{"formula": "Zr-Rh-Pd-Cu compound ZrRhPdCu", "sg": "#47", "xc": "PET-OMat-S (machine-learned potential)", "GH [GPa]": 76.43, "E_VRH [GPa]": 199.3, "Hill-averaged Poisson ratio": 0.304, "longitudinal sound velocity vl (polycrystalline) [km s⁻¹]": 5.252, "speed of sound (shear waves, polycrystal) [km s⁻¹]": 2.787, "ΘD (elastic) [K]": 373.0}
{"formula": "AuY2LiO2Te2", "sg": "#115", "case": "+2.4% [100] uniaxial strain, lateral dimensions fixed", "xc": "PET-OMat-S (machine-learned potential)", "remark": "without LO-TO splitting", "highest phonon wavenumber at q = 0 (without LO–TO splitting) [1/cm]": 450}
{"formula": "cesium iron fluoride CsFeF6", "sg": "#166", "xc": "TM", "magnetization M [Bohr magnetons per atom]": 0.4}
{"formula": "Ti-Ag-Au compound TiAg2Au", "sg": "#139", "xc": "r2SCAN", "remark": "doubtful: it relaxed to a cell whose proportions differ from the given one's by over 8%", "bulk elastic modulus [GPa]": 115}
{"formula": "AgNCO", "sg": "#63", "case": "biaxial ε∥ = +0.8%, (010) plane", "xc": "r2SCAN+D3(BJ)", "unit-cell edge length a [Å]": 3.722, "cell parameter along the b axis [Å]": 10.87, "lattice parameter c [Å]": 5.872, "ρ [g/cm³]": 4.193, "mean nearest-neighbour distance [Å]": 1.433, "min. N–1NN distance [Å]": 1.176, "expt.": "AgNCO (Cmcm): a = 3.88, b = 10.752, c = 5.804 Å (crystal structure redetermination, on the paper's own axes); unstrained AgNCO (orthorhombic, Cmcm): density = 4.107 g/cm³ (single crystal, X-ray density, X-ray diffraction)"}
{"formula": "sodium thallium indium bromide Na2TlInBr4", "sg": "#10", "case": "uniaxial strain ∥ [100]: -3%", "xc": "HSE06", "unit-cell edge length a [Å]": 7.460, "cell parameter along the b axis [Å]": 4.482, "lattice parameter c [Å]": 8.070, "ρ [g/cm³]": 4.452, "mean nearest-neighbour distance [Å]": 3.082, "min. Br–1NN distance [Å]": 2.994}
{"formula": "Al5Sb3Se3", "sg": "#25", "xc": "r2SCAN", "calculated bandgap [eV]": 1.2}
{"formula": "Cd2ZnC3N6", "sg": "#12", "case": "biaxial ε∥ = +2%, (010) plane", "xc": "PET-MAD-S 1.6 (machine-learned potential)", "volume per atom [Å3/atom]": 12}
{"formula": "Hf2Mo", "sg": "I4/mmm", "xc": "OFR2", "ΔEf [eV per atom]": 0.0}
{"formula": "In7PAs6", "sg": "#160", "case": "at 6 GPa", "xc": "HISS+SOC", "calculated Eg (direct) [eV]": 1.275}
{"formula": "GaGeP", "sg": "#156", "case": "+3% shear deformation between [0001] and [11-20]", "xc": "BLYP", "energy relative to the unstrained structure [meV per atom]": 2.662, "shearing stress [GPa]": 1.223}
{"formula": "potassium tin hafnium telluride K2SnHfTe4", "sg": "#10", "xc": "SevenNet-l3i5 (machine-learned potential)", "volume per atom [Å3/atom]": 35}